DFT results

- Cd3Se2Te (P3m1): LDA (remark: doubtful: the gap is so narrow that the bands may be crossed or inverted) computed minimum direct energy gap 0.053 eV
- Zr2PdS6 (P-1): SCAN0 computed minimum direct energy gap 2.601 eV
- MgAl2SiO6 (R-3): GGA-PBEsol computed minimum direct energy gap 5.765 eV
- C2N4O4S3 (C2/c), -3% biaxial strain in the (001) plane: HSE06+D3 computed minimum direct energy gap 2.701 eV, E_strain 2.754 meV atom⁻¹, average of the two in-plane principal stresses (tension taken as positive) -0.769 GPa
- RbTaF6 (R-3m): OFR2 computed minimum direct energy gap 6.503 eV
- 2H-SrNiO3, -3% uniaxial strain along [1-100]: HISS computed minimum direct energy gap 3.747 eV
- Li2TlAsS4 (I-42m), +1.5% biaxial strain in the (100) plane, other dimensions held: HSE computed minimum direct energy gap 2.646 eV, median energy of optical excitations 6.795 eV, E_strain 1.679 meV atom⁻¹, average of the two in-plane principal stresses (tension taken as positive) 0.874 GPa
- Ga4In4P5As3 (Pmm2): HSE computed minimum direct energy gap 1.289 eV
- NaSbS2 (C2/m), +1.5% biaxial strain in the (001) plane: HSE06@PBE computed minimum direct energy gap 0.808 eV; vs expt.: NaSbS2 (alloy, Fm-3m): smallest direct gap 2.0 eV (film, optical absorption)
- gamma-Mg2GeO4: PBE0 computed minimum direct energy gap 5.881 eV; vs expt.: Mg2GeO4 (spinel, Fd-3m): optical gap 5.1 eV (film, spectroscopic ellipsometry)
- LuTiNO2 (Imma): r²SCAN computed minimum direct energy gap 0.641 eV
- K9NTe3 (Pm-3m): GGA-PBEsol computed minimum direct energy gap 0.203 eV
- RbLiMoO4 (P31c): GGA-PBEsol computed minimum direct energy gap 4.599 eV
- AgCl3 (R-3m): HSE computed minimum direct energy gap 2.255 eV
- MgBePb4S6 (Cm): HSE computed minimum direct energy gap 2.695 eV, harmonic mean of the directional hole effective masses 0.729 m0
- Hg3Bi2S2Cl8 (C2/m), +1.6% biaxial strain in the (100) plane: LDA computed minimum direct energy gap 2.950 eV; vs expt.: unstrained Hg3Bi2S2Cl8 (C2/m): band gap 3.26 eV (optical measurement)
- fluorite ZrO2: PBEsol+U computed minimum direct energy gap 3.752 eV; vs expt.: ZrO2 (monoclinic, P21/c): smallest direct gap 5.3 eV (electron energy loss spectroscopy)
- C56H62Ge2 (P-1): rVV10 computed minimum direct energy gap 1.330 eV
- CuPS3 (P42/mnm): LDA computed minimum direct energy gap 1.434 eV; vs expt.: band gap 2.2 eV (298 K, UV-vis diffuse reflectance)
- TlBiCl6 (R-3m): evGW@r²SCAN computed minimum direct energy gap 3.780 eV
- RbYbSe2 (P63/mmc): ωB97X (remark: 4f levels left out) computed minimum direct energy gap 7.728 eV
- RaCaScBiO6 (F-43m): WC computed minimum direct energy gap 2.149 eV
- OsSbP (Pmn21): LDA computed minimum direct energy gap 0.934 eV
- GeSiCSn (I212121): evGW@r²SCAN computed minimum direct energy gap 1.207 eV